Calculated properties

## CsHgMoS<sub>4</sub> (cesium mercury molybdenum sulfide) (F-43m)
PBEsol results
D(E) averaged from about 0.2 eV below to about 0.2 eV above E<sub>F</sub>: 0.595 states/eV per atom

## perovskite KZnF3 (Pm-3m), +1% uniaxial strain along [001]
HSE06@PBE results
computed energy gap: 6.24 eV

## Pd<sub>7</sub>Se<sub>2</sub> (palladium selenide) (P2<sub>1</sub>/c)
LDA results
D(E) averaged from about 0.4 eV below to about 0.4 eV above E<sub>F</sub>: 0.561 states/eV per atom

## MnBr<sub>2</sub> (manganese bromide), sheet, +0.5% biaxial strain in its plane
PBEsol results
remark: without LO-TO splitting
maximum zone-center phonon frequency (no LO-TO splitting): 237 cm-1

## Cs<sub>2</sub>Tl<sub>2</sub>I<sub>3</sub>Cl<sub>3</sub> (R3m), +0.5% biaxial strain in the (0001) plane
PBEsol results
cell parameter a: 8.338 angstrom
c-axis lattice parameter: 19.95 angstrom
crystal density: 4.817 g/cm³
mean NN distance: 2.990 angstrom
minimum first-shell distance around I: 2.934 angstrom
distance from I to its farthest first-shell neighbor: 3.300 angstrom

## GaSbBN<sub>3</sub> (P3m1)
rev-vdW-DF2 results
crystal density: 4.737 g/cm³
mean NN distance: 1.858 angstrom
cell parameter a: 3.007 angstrom
c-axis lattice parameter: 21.86 angstrom
⟨d<sub>NN</sub>⟩ (Sb site, 3-fold coordination): 2.084 angstrom

## rocksalt GaP
MS2 results
formation energy: 0.01 eV atom⁻¹
expt.: GaP (F-43m): formation enthalpy -103.8 kJ/mol (from red phosphorus)

## α-Ga<sub>4</sub>GeO<sub>8</sub> (C2/m), +1% biaxial strain in the (010) plane
PBEsol results
reciprocal of the direction-averaged inverse hole effective mass: 3.171 mₑ
strain energy E<sub>s</sub>: 1.848 meV atom⁻¹
direction-averaged in-plane stress σ<sub>ip</sub> (positive for tension): 2.987 GPa

## InGa<sub>3</sub>AlPAs<sub>4</sub> (Cm)
TPSS results
remark: doubtful: it includes the strain energy of another functional's geometry
formation energy: -0.35 eV atom⁻¹

## NaPt3Al (P6/mmm), +2% uniaxial strain along [0001]
PBE results
cell volume per atom: 17.7 Å3/atom

## BiIn<sub>2</sub>GaO<sub>6</sub> (bismuth indium gallium oxide) (R3)
PBE results
θ<sub>D</sub> from elastic constants: 363.2 K

## bcc Fe
PBEsol results
cell volume per atom: 10.8 Å3/atom
expt.: volume 11.84 Å³/atom (diffraction)

## collapsed tetragonal LaFe<sub>2</sub>As<sub>2</sub>
MACE-MPA-0 (machine-learned potential) results
remark: without LO-TO splitting
maximum zone-center phonon frequency (no LO-TO splitting): 287 cm-1

## In2SbBr (Cm)
r2SCAN+D3(BJ) results
cell volume per atom: 33.9 Å3/atom

## PbZnSeTe (R3m)
GLLB-SC results
reciprocal of the direction-averaged inverse hole effective mass: 0.602 mₑ

## Ge4SeTe3 (C2/m)
PET-OMAD-S (machine-learned potential) results
cell volume per atom: 24.6 Å3/atom

## Sc<sub>3</sub>InAl<sub>2</sub>N<sub>6</sub> (scandium indium aluminum nitride) (P3m1), at 8 GPa
PBEsol results
remark: without LO-TO splitting
maximum zone-center phonon frequency (no LO-TO splitting): 727 cm-1

## Mg<sub>3</sub>CrAl<sub>9</sub>Si<sub>5</sub> (magnesium chromium aluminum silicide) (P-62m)
PBE results
formation energy: -0.03 eV atom⁻¹

## tetragonal perovskite BaTiO<sub>3</sub>, -1.2% biaxial strain in the (110) plane
r2SCAN results
strain energy E<sub>s</sub>: 3.354 meV atom⁻¹
direction-averaged in-plane stress σ<sub>ip</sub> (positive for tension): -3.493 GPa

## PbSnCS (P3m1)
MACE-MPA-0 (machine-learned potential) results
remark: doubtful: it includes the strain energy of another functional's geometry
formation energy: 0.51 eV atom⁻¹

## CdCl<sub>2</sub> (cadmium chloride) (R-3m)
LDA (VWN)+SOC results
computed energy gap: 3.13 eV
expt.: band gap 6.4 eV (single crystal, near-normal-incidence reflectance)

## bixbyite In<sub>2</sub>O<sub>3</sub>
PBEsol results
computed direct band gap: 0.863 eV
expt.: optical gap 3.75 eV (direct, undoped)

## HfTiO4 (P21/m), at 3 GPa
PBE results
cell volume per atom: 10.7 Å3/atom

## TiSiO<sub>4</sub> (I-4)
MACE-MPA-0 (machine-learned potential) results
remark: without LO-TO splitting
maximum zone-center phonon frequency (no LO-TO splitting): 963 cm-1

## rhombohedral FeF<sub>3</sub>, +3.38% shear strain between [11-20] and [1-100]
PBEsol results
remark: doubtful
electron effective mass: 5.23 mₑ

## Ga<sub>3</sub>PO<sub>7</sub> (R3m)
HSE06@PBE results
computed energy gap: 4.84 eV

## rocksalt NaBr
GW (G0W0 from PBE) results
computed energy gap: 6.55 eV
expt.: band gap 7.5 eV (NaCl structure, approximate value)

## InTi<sub>2</sub>S<sub>4</sub>I (P4/mmm)
PBEsol+SOC results
remark: doubtful: it includes the strain energy of another functional's geometry
formation energy: -0.76 eV atom⁻¹

## TiTaWN<sub>3</sub> (titanium tantalum tungsten nitride) (Pm)
r2SCAN results
cell volume per atom: 10.2 Å3/atom

## GaAs (gallium arsenide) (R-3m)
PBE results
Voigt–Reuss–Hill shear modulus: 36.43 GPa
VRH-averaged elastic modulus E: 89.12 GPa
C<sub>11</sub>: 103.1 GPa
C<sub>12</sub>: 28.44 GPa
C<sub>13</sub>: 23.22 GPa
C<sub>33</sub>: 128.1 GPa
expt.: GaAs (F-43m): Young's modulus 119 GPa (single crystal); GaAs (phase not stated): shear modulus 46.6 GPa (isotropic average)

## ZrSnSe4, sheet, +1.5% biaxial strain in its plane
PBE results
strain energy E<sub>s</sub>: 3.993 meV atom⁻¹
mean normal membrane stress (tension positive): 0.985 N/m

## Bi2O2Se (I4/mmm), +1.6% biaxial strain in the (001) plane, other dimensions held
HSE06@PBE results
computed direct band gap: 2.010 eV